Within r2SCAN+rVV10, UNbO4(OH)2 (space group P2_1/c) is found to have a magnetic moment of 0.00 μB per atom. Within r2SCAN+U, Ca2Ni3F12 (space group P1) is found to have a computed direct gap Eg^dir of 1.11 eV. RbBaPaZrO6 (space group P4/nmm) was studied in r2SCAN, where its formation energy equals -3.43 eV/atom. In experiments on Fe3GaTe2 (P63/mmc), the saturation moment per atom is 0.8039 μB (hexagonal layered, 2 K, SQUID magnetometry). Within PBE, Fe3GaTe2 (space group P63/mmc) is found to have a magnetic moment of 0.98 μB per atom. Pb6MgGe7O21 (space group R-3) was studied in r2SCAN+rVV10, where its bulk modulus K equals 51 GPa. Within HSE06, KN3 (space group R-3m) is found to have a computed electronic band gap of 5.47 eV. Within r2SCAN+rVV10, Li3Cr3V2S8 (space group P-3m1) is found to have a site magnetic moment (max.) of 2.72 μ_B, a saturation magnetization of 0.43 T and a ferromagnetic stabilization energy relative to the lowest competing magnetic order of -107 meV per magnetic atom. Within r2SCAN+U, Cr2ClF5 (space group C2) is found to have a formation energy of -2.70 eV/atom. Within PBE, L11 PtCu is found to have a magnetic moment of 0.00 μB per atom. Within r2SCAN+rVV10, K2Te3 (space group Imma) is found to have a gravimetric O2 uptake in the first step of 5.2 %. Li2FeAlO4 (space group C222_1) was studied in r2SCAN+U, where its maximal altermagnetic spin-splitting energy equals 0.15 eV, its mean altermagnetic band splitting equals 0.017 eV and its energy by which the lowest altermagnetic ordering is favored over its best non-AM competitor equals 1.6 meV per magnetic atom. Within r2SCAN, Y12Ru2Cu2Ag3 (space group Immm) is found to have a density of 5.85 g cm⁻³, an energy relative to competing phases of 80 meV/atom, a cohesive energy per atom of 4.33 eV/atom and a density of states at the Fermi energy of 0.95 per eV per atom. Within r2SCAN+U, NiSO4 (space group Cmcm) is found to have a saturation magnetization of 0.00 T and a ferromagnetic stabilization energy relative to the lowest competing magnetic order of -10 meV per magnetic atom. Within r2SCAN, PbCu2O2(OH)2 (space group Cc) is found to have a site magnetic moment (max.) of 0.57 μ_B, a saturation magnetization of 0.00 T and a ferromagnetic stabilization energy relative to the lowest competing magnetic order of -53 meV per magnetic atom. LaAu2Ga2 (space group P4/nmm) (no spin) was studied in r2SCAN, where its bulk modulus K equals 102 GPa. K2CaZrSe4 (space group C2/m) was studied in HSE06, where its computed direct gap Eg^dir equals 1.70 eV. PtP4F12 (space group I-43m) was studied in r2SCAN+D4, where its magnetic moment equals 0.00 μB per atom. Within r2SCAN+U, Ba3Ni2O4(PO4)2 (space group C2/m) (remark: the magnetic order is undecided) is found to have a site magnetic moment (max.) of 0.88 μ_B, a saturation magnetization of 0.00 T, an absolute spin polarisation at the Fermi level of 81 % and a ferromagnetic stabilization energy relative to the lowest competing magnetic order of 4 meV per magnetic atom. Within r2SCAN linear response, mean field, Na2Mn4CdP4 (space group Pmm2) (transition: Curie) is found to have a MFA Curie temperature from linear-response Jij of 1179 K. As measured, SbSI (phase not stated) has a density of 5250 kg/m³ (273 K). Within rev-vdW-DF2, SbSI (space group R-3m) is found to have a density of 5.03 g cm⁻³ and an energy relative to competing phases of 65 meV/atom. MgCoO2 (space group C2/c) was studied in r2SCAN+U, where its density equals 5.04 g cm⁻³. RhPd4Zn5 (space group P4/m) (non-spin-polarized) was studied in r2SCAN, where its density equals 10.33 g cm⁻³, its cohesive energy per atom equals 3.51 eV/atom and its density of states at the Fermi energy equals 0.20 per eV per atom. Within r2SCAN+U, Pr4CoIr3O14 (space group R-3m) is found to have a volume per atom of 13.0 Å³/atom. Within r2SCAN0, KAlSi3O8 (space group Pna2_1) is found to have a volume per atom of 14.2 Å³/atom.